Calculated properties

According to PET-OMat-S (machine-learned potential), Cd₅Mg₂S₇ [R3m] has a volume of 25.3 Å³ per atom.

According to PBE+U, Ba₂FO₃V [P4/nmm] has a volume of 16.3 Å³ per atom.

According to Tersoff (force field), C₂Si₃ [Cm] (-3.6% uniaxial deformation along [100]) has a volume of 11.8 Å³ per atom.

At the PET-MAD-S 1.6+D3(BJ) (machine-learned potential) level, PtS2 [P-3m1] (+2% biaxial strain in the (0001) plane) (remark: doubtful: it relaxed to a cell whose proportions differ from the given one's by over 8%) shows a volume of 18.7 Å³ per atom. When unstrained PtS2 (P-3m1) is measured, the volume is 18.26 Å³/atom (diffraction).

At the SevenNet-0 (machine-learned potential) level, La2NiZnS6 [R-3] shows a volume of 19.9 Å³ per atom.

According to PW91, O₅Pb₂S [C2/m] (+2% biaxial strain parallel to (001)) has a volume of 16.7 Å³ per atom. When unstrained O5Pb2S (C2/m) is measured, the volume is 15.61 Å³/atom (diffraction).

At the PBEsol level, HfZrN2 [R-3m] (-2.25% biaxial strain in the (0001) plane) shows a volume of 11.3 Å³ per atom.

According to PBEsol, Mn2ZnHgSb4 [P-3m1] (remark: not the ground state) has a volume of 21.4 Å³ per atom.

According to PBE, Cl₄La₃LuO₄ [I4mm] has a volume of 19.2 Å³ per atom.

At the PBE level, ordered Ga₀.₅Al₀.₅N [P3m1] (+1.5% biaxial strain parallel to (0001)) shows a volume of 11.5 Å³ per atom.

According to PBE, cubic lanthanum aluminum oxide (+1% uniaxial deformation along [110]) has a volume of 11.1 Å³ per atom. Experiment gives unstrained LaAlO3 (Pm-3m) a volume of 11.11 Å³/atom (diffraction).

According to BLYP+D3, zinc-blende ZnTe (+1.2% biaxial strain parallel to (001)) has a volume of 29.9 Å³ per atom. Experiment gives unstrained ZnTe (F-43m) a volume of 28.08 Å³/atom (diffraction).